Zn$_3$CdO$_4$ [P3m1]
functional: PBE
V/N: 13.5 A^3/atom

Ti$_3$CN$_2$ [C2/m], biaxially strained by -1% in the (001) plane
functional: GFN1-xTB (tight binding)
V/N: 9.3 A^3/atom

SrCr2As2 [I4/mmm], +3.6% uniaxial strain along [001]
functional: r2SCAN
remark: doubtful: it relaxed to a cell whose proportions differ from the given one's by over 8%
V/N: 21.0 A^3/atom

NbTaN$_2$ [Imm2], biaxially strained by +3% in the (001) plane
functional: HSE06@PBE
calculated direct gap E$_g$,dir: 0.981 eV

MoLaGe$_3$ [P6$_3$/mmc], using the LaCrGe$_3$ cell parameters
functional: PBE
density of states within about 0.2 eV of the Fermi energy: 0.376 states/eV per atom

Ni$_2$Fe$_3$ [P4/mmm], biaxially strained by -1% in the (001) plane
functional: PET-OMat-S (machine-learned potential)
V/N: 11.2 A^3/atom

SiGe$_3$ [P$\bar{6}$m2]
functional: PBEsol
E$_f$: 0.02 eV per atom

Sn$_8$STe$_7$ [Pmmm], biaxially strained by -3% in the (100) plane
functional: PBEsol
E(ε) − E(0): 17.82 meV atom⁻¹
average in-plane stress (σ$_{xx}$ + σ$_{yy}$)/2 (tensile > 0): -3.181 GPa

B2 RuAl [Pm-3m]
functional: PET-MAD-S 1.6 (machine-learned potential)
V/N: 13.2 A^3/atom
measured: volume = 13.39 Å³/atom (diffraction)

WZr$_2$ [Cmmm]
functional: LDA
E$_f$: 0.12 eV per atom

Cu2InAlO4 [C2/m], +1.6% uniaxial strain along [010]
functional: LDA
calculated direct gap E$_g$,dir: 1.301 eV

Al$_4$CuAu [I422], +2% strain along [001], no Poisson relaxation
functional: PBEsol
density of states within about 0.2 eV of the Fermi energy: 0.353 states/eV per atom
E(ε) − E(0): 3.782 meV atom⁻¹
uniaxial stress (tension positive): 3.759 GPa

Sn$_4$S$_2$SeTe [C2/m], biaxially strained by +1% in the (100) plane
functional: r2SCAN
V/N: 27.3 A^3/atom

PbFe$_2$BaO$_6$ [P4/mmm], biaxially strained by -1.6% in the (001) plane
functional: PBE
net magnetic moment μ: 0.71 μB per atom

hexagonal close-packed Sr
functional: PBE
density ρ: 2.633 g cm⁻³
average nearest-neighbour interatomic distance: 4.249 Å
a: 4.249 Å
c lattice constant: 7.068 Å
mean bond length between the Sr site and its 12 nearest neighbours: 4.275 Å
measured: density = 2.543 g/cm³ (hcp, 688 K), a = 4.32, c = 7.06 Å (β (hcp), high-temperature phase)

Ga$_2$InBN$_4$ [P3m1]
functional: PBEsol
density ρ: 6.084 g cm⁻³
average nearest-neighbour interatomic distance: 1.817 Å
a: 3.124 Å
c lattice constant: 10.37 Å
mean bond length between the B site and its 4 nearest neighbours: 1.780 Å

Pb2PtMoCl12 [C2/m]
functional: PBE
remark: doubtful
density of states within about 0.4 eV of the Fermi energy: 0.233 states/eV per atom
spin polarization near the Fermi level: 98.56 %
highest spin magnetic moment among all atomic sites: 1.641 μ_B

In$_4$PAs$_2$Sb [Pmm2]
functional: GFN1-xTB (tight binding)
remark: without LO-TO splitting
highest optical phonon frequency at Γ: 325 cm^-1

Nb$_3$Zr$_3$C$_2$N$_4$ [P4mm]
functional: PET-MAD-S 1.6 (machine-learned potential)
compression modulus: 214 GPa

Ta$_4$Mn$_3$O$_{13}$ [Cm]
functional: r2SCAN
net magnetic moment μ: 0.25 μB per atom

Au3Cd [Pm-3m]
functional: PBEsol
calculated band gap E$_g$: 0.00 eV

antifluorite Mg$_2$Si
functional: PBE
compression modulus: 54 GPa
measured: bulk modulus = 57 GPa

buetschliite (CaK$_2$C$_2$O$_6$), uniaxially strained by +1.5% along [1$\bar{1}$00]
functional: PBEsol
conduction-band effective mass: 1.09 mₑ

Ta2O5 [Cmmm]
functional: PET-OMAD-S (machine-learned potential)
V/N: 13.8 A^3/atom
measured: Ta2O5 (Pmmm): volume = 12.73 Å³/atom (diffraction)